First-principles data

rhombohedral Al4 As1 P2 Sb1 [R3m] by PBE+D3(BJ) -> calculated smallest valence-to-conduction band gap at the same k-point 0.675 eV
BN [P-6m2] by HSE06@PBE -> calculated bandgap 5.68 eV; vs measured: optical gap 6.04 eV (deep-UV cryogenic micro-photoluminescence of the exciton)